KV5S8 (space group C2/m), neutral V vacancy (site 3 of 3), 28-atom cell; r2SCAN meta-GGA (remark: doubtful: the average over energy may be far from the value at the Fermi level itself, and can even change the other way); electronic density of states near the Fermi level (within about 0.4 eV): 0.374 states/eV per atom; degree of spin polarisation around E_F: 94.14 %
orthorhombic SnGa3Ni4Sr2 (space group C222, No. 21), Cu-for-Ni substitution (site 2 of 3), substituted fraction x = 1/12; r2SCAN meta-GGA; electronic density of states near the Fermi level (within about 0.4 eV): 0.555 states/eV per atom
orthorhombic La2CoO4 (space group Cmce), N substituting for O (6-fold site), 1 in 16; HSE06 hybrid DFT; electronic density of states near the Fermi level (within about 0.4 eV): 0.000 states/eV per atom; highest spin moment of any atom: 2.593 μ_B
Ca5MgGa2 (space group Fmmm), neutral Ga-on-Ca antisite (14-fold site), 32-atom cell; r2SCAN+rVV10+SOC; electronic density of states near the Fermi level (within about 0.4 eV): 0.747 states/eV per atom
Ti3Pd5 (space group P4/mmm); GGA-PBEsol; electronic density of states near the Fermi level (within about 0.4 eV): 0.769 states/eV per atom
Pd3TeS2 (space group R32); DFT-LDA; electronic density of states near the Fermi level (within about 0.4 eV): 0.577 states/eV per atom
Ba2IrZnN (space group P4/mmm), Cu substituting for Zn, 16.7% Cu; GGA-PBEsol; electronic density of states near the Fermi level (within about 0.4 eV): 0.500 states/eV per atom
hexagonal Ni2SrGe (space group P63/mmc, No. 194); r2SCAN meta-GGA; electronic density of states near the Fermi level (within about 0.4 eV): 0.575 states/eV per atom
LaGe (space group Pnma); GGA-PBEsol; electronic density of states near the Fermi level (within about 0.4 eV): 0.801 states/eV per atom
TiSn3S5Se3 (space group P1), neutral S vacancy (site 3 of 5), 24-atom cell; r2SCAN+D3(BJ); electronic density of states near the Fermi level (within about 0.4 eV): 0.159 states/eV per atom
orthorhombic Pt3Ti3Sc2Y (space group Amm2, No. 38); r2SCAN meta-GGA; electronic density of states near the Fermi level (within about 0.4 eV): 0.851 states/eV per atom; mixing enthalpy with respect to P-62m ScTiPt and P-62m YTiPt: 4.633 meV per atom
tetragonal Al2W5Ti (space group P-4m2, No. 115); WC; electronic density of states near the Fermi level (within about 0.4 eV): 0.562 states/eV per atom
tetragonal BiSn4La3 (space group I4/mcm, No. 140), Mg-for-Sn substitution, substituted fraction x = 1/16; HSE06 hybrid DFT; electronic density of states near the Fermi level (within about 0.4 eV): 0.457 states/eV per atom
Mn3Al2B2 (space group Cmmm); r2SCAN meta-GGA; electronic density of states near the Fermi level (within about 0.4 eV): 0.401 states/eV per atom; degree of spin polarisation around E_F: -8.45 %; highest spin moment of any atom: 2.951 μ_B
cubic Pd13Te3 (space group Fd-3m, No. 227), Se-for-Te substitution (site 1 of 2), substituted fraction x = 1/6; r2SCAN meta-GGA; electronic density of states near the Fermi level (within about 0.4 eV): 0.592 states/eV per atom
hexagonal NbC (space group P63/mmc, No. 194), neutral vacancy on the Nb sublattice (site 1 of 2), 48-atom supercell; HSEsol; electronic density of states near the Fermi level (within about 0.4 eV): 0.276 states/eV per atom
tetragonal Al3Fe5B2 (space group P4/mbm, No. 127); GGA-PBEsol; electronic density of states near the Fermi level (within about 0.4 eV): 0.910 states/eV per atom; degree of spin polarisation around E_F: -57.15 %; highest spin moment of any atom: 0.840 μ_B
orthorhombic Ti2CaO4 (space group Cmcm, No. 63), Lu-for-Ca substitution, substituted fraction x = 1/6; HSE06 hybrid DFT; electronic density of states near the Fermi level (within about 0.4 eV): 0.117 states/eV per atom
hexagonal PdSrSb (space group P63/mmc, No. 194), Pb-for-Sb substitution, substituted fraction x = 1/8; r2SCAN+rVV10; electronic density of states near the Fermi level (within about 0.4 eV): 0.635 states/eV per atom
L12 Fe3Ge; vdW-DF-cx; electronic density of states near the Fermi level (within about 0.4 eV): 0.942 states/eV per atom; degree of spin polarisation around E_F: -54.02 %; highest spin moment of any atom: 2.108 μ_B [experiment: ordered moment 2.2 μB (for Fe, by magnetisation measurements)]
tetragonal Ga3Au4La2Sb (space group P-4m2, No. 115); GGA-PBEsol; electronic density of states near the Fermi level (within about 0.4 eV): 0.495 states/eV per atom
trigonal Bi4Pt3Te2 (space group P31m, No. 157); DFT-LDA; electronic density of states near the Fermi level (within about 0.4 eV): 0.458 states/eV per atom
trigonal W3Ta3C2N4 (space group P3m1, No. 156), neutral vacancy on the Ta sublattice (site 1 of 3), 48-atom supercell; DFT-LDA; electronic density of states near the Fermi level (within about 0.4 eV): 0.223 states/eV per atom
trigonal Hf5Si3 (space group P-31m, No. 162), Ba-for-Hf substitution (15-fold site), substituted fraction x = 1/30; r2SCAN+SOC; electronic density of states near the Fermi level (within about 0.4 eV): 0.499 states/eV per atom
cubic Hf6ScN8 (space group Fm-3m, No. 225), neutral Sc-on-Hf antisite, 30-atom supercell; HSE06 hybrid DFT; electronic density of states near the Fermi level (within about 0.4 eV): 0.124 states/eV per atom
orthorhombic Cu2GeS3 (space group Imm2, No. 44), Pb-for-Ge substitution, substituted fraction x = 1/5; r2SCAN+SOC; electronic density of states near the Fermi level (within about 0.4 eV): 0.275 states/eV per atom
orthorhombic InCa5Si2 (space group Fmmm, No. 69); r2SCAN+SOC; electronic density of states near the Fermi level (within about 0.4 eV): 0.561 states/eV per atom
CaY3Pt8 (space group P3m1), Cu substituting for Pt (site 2 of 4), 1 in 24; r2SCAN meta-GGA; electronic density of states near the Fermi level (within about 0.4 eV): 0.564 states/eV per atom
orthorhombic WNbS3Te (space group Pmm2, No. 25), Fe-for-W substitution (6-fold site), 12.5% Fe doping; r2SCAN+rVV10; electronic density of states near the Fermi level (within about 0.4 eV): 0.303 states/eV per atom
tetragonal Ni4AgCa (space group I-4m2, No. 119); GGA-PBEsol; electronic density of states near the Fermi level (within about 0.4 eV): 1.094 states/eV per atom; Voigt–Reuss–Hill shear modulus: 65.34 GPa; Young's modulus (Voigt–Reuss–Hill average): 169.3 GPa; VRH Poisson's ratio: 0.295; longitudinal sound velocity v_l (polycrystalline): 5.359 km s⁻¹; aggregate shear-wave velocity V_S: 2.888 km s⁻¹
triclinic GaV8C4 (space group P-1, No. 2), neutral vacancy on the vanadium sublattice (site 4 of 4), 26-atom supercell; DFT-LDA; electronic density of states near the Fermi level (within about 0.4 eV): 0.747 states/eV per atom
orthorhombic Mo2WTaSe8 (space group Imm2, No. 44), Al-for-Mo substitution, substituted fraction x = 1/4; r2SCAN+D3(BJ) (remark: doubtful: the cells may differ in a second way, such as a distortion that only some of them made, so their differences needn't come from the stated change); electronic density of states near the Fermi level (within about 0.4 eV): 0.478 states/eV per atom